DFT results

Q: What does PET-OMat-S (machine-learned potential) give for rhombohedral In4Al3NSb6 in R3m, rhombohedral (remark: without LO-TO splitting)?
A: The highest phonon wavenumber at q = 0 (without LO–TO splitting) is 473 cm⁻¹.

Task: estimate the r2SCAN+D3(BJ) result for monoclinic Ta2ReS3Se3 in Cm, monoclinic.
Answer: average DOS within approximately ±0.2 eV of the Fermi level 0.345 states/eV per atom

Task: estimate the PET-OMat-S (machine-learned potential) result for orthorhombic Pt8GaGe2 in Immm, orthorhombic.
Answer: volume per atom 16 Å³ per atom

Q: What does r2SCAN+rVV10 give for trigonal Ge2Bi2S5 in P3m1, trigonal (P3m1 order with 43% unlike pairs)?
A: The E − E(P-3m1 order, 29% unlike pairs) is 17.44 meV/atom.

As measured, unstrained Ac2O3 (P-3m1) has a volume of 18.16 Å³/atom (diffraction).
Q: What does OFR2 give for trigonal actinium oxide in P-3m1, trigonal (-2% biaxial strain in the (0001) plane)?
A: The volume per atom is 18 Å³ per atom.

Task: estimate the PBEsol+SOC result for tetragonal FeCo2Ga in P4/mmm, tetragonal.
Answer: average DOS within approximately ±0.2 eV of the Fermi level 0.473 states/eV per atom, largest local magnetic moment (spin contribution) 2.712 μB and magnitude of the largest atomic orbital magnetic moment 0.057 μB

Task: estimate the r2SCAN+D3(BJ) result for BaSrBi4O8 in Cm.
Answer: unit cell dimension a 19.42 angstrom, lattice parameter b 4.384 angstrom, lattice parameter c 6.080 angstrom, density 7.636 g/cc, average nearest-neighbor distance ⟨dNN⟩ 2.142 angstrom and β (conventional cell) 92.80 deg

Task: estimate the DFT (PBEsol) result for Ag2HfSe3 in C2/m.
Answer: calculated minimum direct band gap 0.635 eV

Q: What does DFT (PBEsol) give for cubic TiRh3 in Pm-3m, cubic (+3.6% biaxial strain in the (110) plane) (remark: doubtful: the k-mesh, or the interpolation on it, may be too coarse)?
A: The average DOS within approximately ±0.2 eV of the Fermi level is 1.024 states/eV per atom.

Q: What does DFT (PBEsol) give for orthorhombic NbFePd4 in Cmmm, orthorhombic?
A: The volume per atom is 14 Å³ per atom.

Q: What does r2SCAN meta-GGA give for VSe in P63/mmc (+2.4% biaxial strain in the (10-10) plane, other dimensions held) (remark: not the ground state; doubtful)?
A: The strain energy per atom is 12.38 meV/atom.

Q: What does r2SCAN meta-GGA give for rhombohedral FeCu2Al4 in R-3m, rhombohedral?
A: The average DOS within approximately ±0.2 eV of the Fermi level is 0.326 states/eV per atom and the ΔE (vs. R3m phase) is -44.01 meV/atom.

Q: What does r2SCAN meta-GGA give for monoclinic Bi3SbSe3 in P21/m, monoclinic?
A: The formation energy is -0.2 eV atom⁻¹.

In experiments on Mn3Ge (D0_22, I4/mmm) at ambient pressure, the saturation moment per atom is 0.23 μB (298 K, composition Mn3.4Ge).
Q: What does SOGGA give for hexagonal Mn3Ge in P63/mmc, hexagonal (at 8 GPa)?
A: The magnetic moment is 1.0 μB/atom.

Task: estimate the WC result for orthorhombic HfSn2 in Cmcm, orthorhombic.
Answer: average DOS within approximately ±0.2 eV of the Fermi level 0.379 states/eV per atom

Q: What does DFT (PBEsol) give for trigonal Nb5CrC3N3 in P3m1, trigonal?
A: The calculated energy band gap is 0.0 eV.